First-principles data

Sc6InN7 (space group R-3)
functional: PBEsol
volume: 11.3 Å³/atom

CCuIrSr2 (space group P4/mmm, no. 123)
functional: LDA
volume: 21.1 Å³/atom

CdZn5Se6 (space group P3m1)
functional: r2SCAN
volume: 23.7 Å³/atom

BaSi2SrZn2 (space group P-3m1, no. 164)
functional: PET-OMat-S (machine-learned potential)
volume: 25.8 Å³/atom

Pd2Sn2Sr (space group I4/mmm, no. 139)
functional: r2SCAN
volume: 23.9 Å³/atom

Bi4S7Sn (space group P-3m1, no. 164), [11-20] axis strained uniaxially by -2.4%
functional: r2SCAN+rVV10
volume: 25.6 Å³/atom

Li3H2At (space group I4/mmm)
functional: r2SCAN
volume: 15.4 Å³/atom

Na4SSe (space group P4/mmm)
functional: MS2
volume: 24.3 Å³/atom

ordered MgS0.5Te0.5 (space group P3m1, no. 156), [0001] axis strained uniaxially by -2%
functional: PBEsol
volume: 27.4 Å³/atom

TiSe2 (space group Pbcn), -0.8% biaxial strain in the (001) plane
functional: GFN1-xTB (tight binding)
remark: doubtful: it relaxed to a cell whose proportions differ from the given one's by over 8%
volume: 19.7 Å³/atom
experiment: unstrained TiSe2 (P-3m1): volume = 21.60 Å³/atom (diffraction)

Be4HgS5 (space group I-4m2, no. 119), [110] axis strained uniaxially by -2%
functional: PBEsol
volume: 15.9 Å³/atom

Ag2HgS2SnTe2 (space group Fmm2, no. 42)
functional: SOGGA
volume: 27.7 Å³/atom

Zn2STe (space group R3m)
functional: Stillinger-Weber (force field)
volume: 24.1 Å³/atom

ordered W0.5Mo0.5O3 (space group R3m, no. 160), at 8 gigapascals
functional: N12
volume: 13.2 Å³/atom

Zr3NbCN3 (space group Amm2)
functional: r2SCAN+SOC
volume: 12.0 Å³/atom

ordered Sn0.1Si0.3Ge0.6 (space group Cm, no. 8)
functional: r2SCAN
volume: 23.0 Å³/atom

B2NP (space group Pmc2_1, no. 26), (100)-plane biaxial strain: -3.6%
functional: GFN1-xTB (tight binding)
volume: 8.3 Å³/atom

TiP-type hafnium monophosphide
functional: PET-MAD-S 1.6 (machine-learned potential)
volume: 17.9 Å³/atom

rhombohedral Bi2Se3 (space group R-3m)
functional: HSE06+D3(BJ)
volume: 27.3 Å³/atom
experiment: volume = 28.38 Å³/atom (diffraction)

BaGaPt4 (space group F-43m, no. 216)
functional: LDA
volume: 18.4 Å³/atom

Cu3AsTe4 (space group I-42m)
functional: r2SCAN
volume: 26.5 Å³/atom

CGeSi2 (space group P3m1, no. 156)
functional: MS1
volume: 15.3 Å³/atom

AsSbSeTe2 (space group C2/m)
functional: r2SCAN+D3(BJ)
volume: 28.7 Å³/atom

BeAg2GeO4 (space group I-4)
functional: SevenNet-0 (machine-learned potential)
volume: 12.2 Å³/atom